Calculations on NbW$_2$MoSe$_8$ (niobium tungsten molybdenum selenide) (P3m1, #156) (biaxially strained by -1.2% in the (0001) plane) with PBE+D3(BJ) yield a density of states within about 0.4 eV of the Fermi level of 0.230 states/eV per atom, an energy relative to the unstrained cell of 4.263 meV/atom and a mean in-plane stress, positive in tension of -2.727 GPa.
Calculations on lead titanium oxide (P4mm, #99) with PW91 yield a computed smallest direct gap of 1.915 eV.
With PBE+D3(BJ), we obtain for VSnTe4 (P3m1) a volume of 27.5 Å³/atom.
In experiments on unstrained InGaO3 (P63/mmc), the volume is 11.42 Å³/atom (diffraction). With LDA, we obtain for InGaO3 (Cm) (+2% uniaxial strain along [001]) a volume of 11.8 Å³/atom.
When AlN (F-43m) is measured, the highest zone-centre phonon is 646 cm⁻¹ (film, infrared spectroscopic ellipsometry). With PBE+D3, we obtain for rocksalt aluminium nitride (remark: without LO-TO splitting) a highest zone-center phonon frequency of 458 cm-1.
Experiment gives AuSe (C2/m) a band gap of 0.6 eV (α, bulk). Calculations on β-gold monoselenide (C2/m, #12) (initial symmetry C2/m, configuration 1) with PBE yield a computed band gap of 0.00 eV.
In the lab, unstrained Sb2O3 (Pccn) shows a band gap of 3.32 eV (powder, UV-Vis diffuse reflectance). Calculations on cubic diantimony trioxide (biaxially strained by +1% in the (001) plane) with HSE06@PBE yield a computed smallest direct gap of 4.226 eV.
Calculations on Mo4 Se7 Te1 (Pm, #6) (biaxially strained by +3% in the (001) plane) with SevenNet-0+D3(BJ) (machine-learned potential) yield an energy relative to the unstrained cell of 21.79 meV/atom and a mean in-plane stress, positive in tension of 5.439 GPa.
In the lab, Pt3Zn (Pm-3m) shows a volume of 14.75 Å³/atom (diffraction). With CHGNet 0.3.0 (machine-learned potential), we obtain for L12 Pt3Zn (Pm-3m) a volume of 15.2 Å³/atom.
With LDA, we obtain for N1 Te1 Zr2 (Pmm2, #25) (remark: doubtful) a mean Fermi velocity of 2.977 10⁵ m/s.
Calculations on a nanosheet of S1 Se1 Zr1 with rSCAN (remark: doubtful) yield an ionization energy of 6.24 eV.
With HSE06@PBE, we obtain for InGa$_2$Al$_3$N$_6$ (indium gallium aluminum nitride) (Cm, #8) a computed band gap of 3.13 eV.
With PBEsol, we obtain for Ba1 Ca1 O12 Sb4 (P-31m, #162) (biaxially strained by +0.8% in the (0001) plane) a lattice constant a of 5.347 Å, a lattice constant c of 10.72 Å, a density of 5.356 g/cm³, a mean distance to the nearest neighbour of 2.072 Å, a shortest distance from Sb to its first shell of neighbours of 2.006 Å and a longest distance from Sb to its first shell of neighbours of 2.021 Å.
Calculations on As1 Au2 Li2 Sb3 Sn2 (Fmm2, #42) with PBE yield a formation energy of -0.21 eV/atom.
Calculations on MgZn$_4$CdSe$_6$ (magnesium zinc cadmium selenide) (C2, #5) with PBEsol yield a computed band gap of 1.23 eV.
Calculations on KLaHf$_2$O$_6$ (potassium lanthanum hafnium oxide) (Pmm2, #25) with PET-OMat-S (machine-learned potential) yield a bulk modulus of 145 GPa.
Measurements on Ba0.5Sr0.5TiO3 (alloy, Pm-3m) find an optical gap of 3.2 eV (film, spin-coated at 8000 rpm on Si(100), annealed 850 C, reflectance Tauc plot). With HSE06, we obtain for BaSrTi2O6 (Cm) a computed band gap of 3.80 eV.
Calculations on Ge1 Pd2 Si1 (P2$_1$, #4) (biaxially strained by +1.6% in the (001) plane) with PBEsol yield a density of states within about 0.2 eV of the Fermi level of 0.319 states/eV per atom, an energy relative to the unstrained cell of 2.387 meV/atom and a mean in-plane stress, positive in tension of 1.665 GPa.
With PBE, we obtain for Cl2 Eu1 O2 Sn1 (P4mm, #99) a largest spin moment on one atom of 6.594 μB.
With PW91, we obtain for As1 N2 V6 (P312, #149) a volume of 12.5 Å³/atom.
With PET-OMat-S (machine-learned potential), we obtain for Pb1 S1 Sn1 Te1 (P4/mmm, #123) a lowest optical phonon at the zone centre (negative if imaginary) of -125.4 cm⁻¹.
With r2SCAN, we obtain for 1T-manganese ditelluride a computed band gap of 0.00 eV.
Calculations on LaAl$_2$ScO$_6$ (lanthanum aluminum scandium oxide) (P3m1, #156) with MACE-MPA-0 (machine-learned potential) yield a formation energy of -2.92 eV/atom.
With PW91, we obtain for In$_2$AlGaN$_4$ (indium aluminum gallium nitride) (Cm, #8) (biaxially strained by +1% in the (100) plane) a computed smallest direct gap of 0.800 eV.
With PET-OMat-S (machine-learned potential), we obtain for Ge1 N8 Si3 Sn2 (Pm, #6) (remark: without LO-TO splitting) a highest zone-center phonon frequency of 955 cm-1.
Calculations on CsGeI3 (R3m) (-1% biaxial strain in the (11-20) plane) with PBEsol yield a strain normal to the (11-20) plane of 0.720 %.
Calculations on SnGeS2 (Cm) (+1.5% biaxial strain in the (001) plane) with LDA yield a volume of 21.2 Å³/atom.
With LDA, we obtain for the Co-Pt-Cu compound Co$_3$Pt$_2$Cu$_3$ (P4mm, #99) (+3.6% [001]/[110] shear strain) a density of states within about 0.2 eV of the Fermi level of 0.910 states/eV per atom, a spin polarisation near the Fermi level of -51.78 % and a largest spin moment on one atom of 1.644 μB.
With r2SCAN, we obtain for F3 Mo2 P3 (Cmmm, #65) a formation energy of -0.93 eV/atom.
Calculations on the Co-Ag compound Co$_9$Ag (Amm2, #38) with PBE yield a density of 9.160 g/cm³, a mean distance to the nearest neighbour of 2.450 Å, a lattice constant a of 4.083 Å, a lattice constant b of 12.86 Å, a lattice constant c of 4.407 Å and a mean distance from the Ag site to its 12 nearest neighbours of 2.609 Å.
Calculations on Al$_2$InGaO$_6$ (aluminum indium gallium oxide) (P-3m1, #164) (+1.5% [0001] uniaxial strain) with LDA yield an energy relative to the unstrained cell of 1.947 meV/atom and a uniaxial stress, positive in tension of 4.452 GPa.
With r2SCAN+rVV10, we obtain for rosiaite-type nickel(II) antimonate (P-31m, #162) a shear modulus (Hill average) of 76.47 GPa, a Young's modulus (Hill average) of 197.6 GPa, an elastic constant C11 of 335.7 GPa, an elastic constant C12 of 159.9 GPa, an elastic constant C13 of 86.36 GPa and an elastic constant C33 of 185.2 GPa.